Li5Tl2 (space group #166) | r2SCAN | atomic volume: 18.5 Å3/atom; vs experiment: volume 18.71 Å³/atom (diffraction)
Rb2MoSe4 (space group #62) | r2SCAN+rVV10 | B_0: 18 GPa
Dy4Cu3Sb8 (space group I-42m) | r2SCAN | atomic volume: 23.8 Å3/atom
Y2Cu17 (space group R-3m) | r2SCAN | magnetic moment per atom: 0.00 μB/atom
CsTaI6 (space group C2/c), (11-1) surface | the study of adsorption in HSE06 (starting from r2SCAN+rVV10's structures) | HSE06 adsorption energy of CO: -0.06 eV
rubidium hydrosulfide (RbSH) (space group #11) | r2SCAN+rVV10 | atomic volume: 25.6 Å3/atom
Pr2Te4O11 (101) (space group #15), against: InP | HSE06, as a correction to r2SCAN (remark: 4f levels left out) | ionisation potential at the HSE06 level: 6.31 eV | EA (HSE06): 1.54 eV
Rh5Ge3 (210) (space group #55) | r2SCAN | surface formation energy: 1.74 J m-2
CaZn2Si2 (102) (space group #139) | r2SCAN+rVV10 | surface formation energy: 1.00 J m-2
YRu2O6 (space group P-31m), (0001) surface | r2SCAN (remark: may be polar) | surface formation energy: 1.37 J m-2
hexagonal CsMnF3 (space group P63/mmc), gap: HSE06, wavelength: 589, thickness: 500 | r2SCAN+U with independent particles and HSE06's gap | spread in the absorption edge across light polarizations: 0.09 eV | absorption coefficient at 589 nm: 0.00 per μm | photovoltaic efficiency limit for an absorber thickness of 500 nm: 0.0 % | high-frequency dielectric constant ε_∞ in the independent-particle approximation: 2.42 | Abbe no.: 73.7
AgMg2AlS4 (space group Pmn21) | r2SCAN+rVV10 | mass density: 2.97 g/cc | energy above the convex hull of competing phases: 22 meV atom⁻¹ | E_coh per atom: 4.13 eV atom⁻¹
SrNiIn4 (space group #63) | r2SCAN+rVV10 | shear elastic modulus: 33 GPa | Young's modulus: 85 GPa
stibioclaudetite (SbAsO3), Ge_Sb | the study of a defect (r2SCAN+rVV10, against HSE06's band edges) | mid-gap defect formation energy in the most favourable chemical-potential limit: 1.60 eV
potassium tetracyanothallate(III) (KTl(CN)4) (space group #88) | r2SCAN+rVV10 | magnetic moment per atom: 0.00 μB/atom
half-Heusler MnPtSb (331) | r2SCAN | surface formation energy: 1.13 J m-2
BiTeSe4 (space group P2/m) | r2SCAN+D3 | mass density: 6.56 g/cc | energy above the convex hull of competing phases: 97 meV atom⁻¹ | total DOS at the Fermi energy: 0.51 per eV per atom
Nd2Ir (space group #62) | r2SCAN | enthalpy of formation: -0.65 eV atom⁻¹
HgCd2O3 (space group #166), neutral Vac_O | r2SCAN | change in total supercell magnetisation on introducing a vacancy: 0.00 Bohr magnetons
Ca2Ga2O5 (space group #46) | r2SCAN | theoretical lowest direct bandgap: 2.95 eV
ZrNbNi6 (space group #123) | r2SCAN | maximum on-site magnetic moment: 0.27 Bohr magnetons | μ_0M_s: 0.10 T | abs((N_↑ − N_↓)/(N_↑ + N_↓)) at E_F: 59 % | FM stabilisation energy against the most favourable competing order: 9 meV per magnetic atom
perovskite lanthanum yttrium oxide | HSE06 | theoretical lowest direct bandgap: 6.34 eV
ZrMoMn (110) (space group #63) | r2SCAN (remark: on (110), N next to Zr, H to Mn and Zr) | r²SCAN co-adsorption energy of adjacent NH3 fragments: -2.68 eV
Zr2ON2 (space group C2/m) | the study of doping limits (r2SCAN, against HSE06's band edges) | CBM energy minus n-type Fermi-level pinning energy: 0.87 eV | p-type Fermi-level pinning energy above the valence-band maximum: 2.14 eV